Computed values

MoSeTe, sheet, -1.2% biaxial strain in its plane | HSE06@PBE (remark: doubtful) | ionization potential 5.59 eV
Cs2YAgF6 [Fm-3m], +1.5% biaxial strain in the (110) plane | WC | energy relative to the unstrained cell 1.579 meV/atom | mean in-plane stress, positive in tension 0.798 GPa
NaCl-type lutetium bismuthide, -0.8% uniaxial strain along [111] | MACE-MPA-0 (machine-learned potential) | energy relative to the unstrained cell 0.307 meV/atom | uniaxial stress, positive in tension -0.414 GPa
hcp iridium | r2SCAN (remark: doubtful) | mean Fermi velocity 5.413 10⁵ m/s
LuH2Cl [P6/mmm] | PBEsol | volume 14.8 Å³/atom
monoclinic ZnI2O6 [P21], +1.5% biaxial strain in the (001) plane | r2SCAN | longest distance from O to its first shell of neighbours 2.086 Å | strain normal to the (001) plane -1.089 %
BiSbO4 [P-4m2], at 10 GPa | PET-OMAD-S (machine-learned potential) | volume 11.9 Å³/atom [measured: BiSbO4 (C2/c) at ambient pressure: volume 12.86 Å³/atom (293 K, diffraction)]
Sn2Se3Te, sheet | LDA (remark: doubtful) | work function 5.43 eV
trigonal ordered CuIn0.5Ga0.5O2 [P-3m1], +1.2% biaxial strain in the (0001) plane | PBE | strain normal to the (0001) plane -0.649 %
monoclinic PtPdBr4 [Pc] | PBEsol (remark: doubtful) | mean electronic relative permittivity 9.899 | long-wavelength refractive index (mean over directions) 3.146
trigonal ZnMgPI [P3m1] | HSE06 | calculated band gap 1.73 eV
tetragonal ordered SnS0.4Se0.2Te0.4 [I4mm], at 3 GPa | PET-OMat-S (machine-learned potential) | volume 27.4 Å³/atom
AuAlSn2O6 [Pmm2], at 5 GPa | MACE-MPA-0 (machine-learned potential) | volume 12.9 Å³/atom
monoclinic FeMo3N4 [P2/m], +3% uniaxial strain along [010] | PBE | volume 10.0 Å³/atom
BaSrF4 [P4/mmm] | PBEsol | lowest optical phonon at the zone centre (negative if imaginary) 106.8 cm⁻¹ | mean electronic relative permittivity 2.345 | long-wavelength refractive index (mean over directions) 1.532 | birefringence (extraordinary less ordinary index) 0.003
cubic Zn2Re3Eu5 [I213] | PBE+U | largest spin moment on one atom 6.680 μB
tetragonal ordered SrHf0.5Zr0.5O3 [P4/mmm] | MACE-MPA-0 (machine-learned potential) | volume 14.5 Å³/atom
hexagonal NbWSe2Te2 [P-6m2] | r²SCAN+D3(BJ) | volume 23.6 Å³/atom
CsCeO2 [P4/mmm] | PET-OMat-S (machine-learned potential) | volume 23.6 Å³/atom
trigonal Au3CsO2 [P-3m1] | PBE | hole mass (harmonic mean over directions) 0.646 m_e | shear modulus (Hill average) 2.11 GPa | Young's modulus (Hill average) 5.88 GPa | elastic constant C11 19.51 GPa | elastic constant C12 11.21 GPa | elastic constant C13 4.79 GPa
ordered Hf0.75Ti0.25S2, ultrathin sheet, +1% biaxial strain in its plane | PBEsol | electron affinity 5.59 eV
rhombohedral CoPd [R-3m], -1.5% biaxial strain in the (0001) plane | MACE-MPA-0 (machine-learned potential) (remark: not the ground state) | energy relative to the unstrained cell 7.627 meV/atom | mean in-plane stress, positive in tension -6.319 GPa
monoclinic silver niobate [C2/m] | PET-OMat-S+D3(BJ) (machine-learned potential) | volume 16.1 Å³/atom [measured: AgNbO3 (Pbcm): volume 12.15 Å³/atom (292 K, diffraction)]
InSc3O6 [Pm], at 2 GPa | PBE | volume 12.6 Å³/atom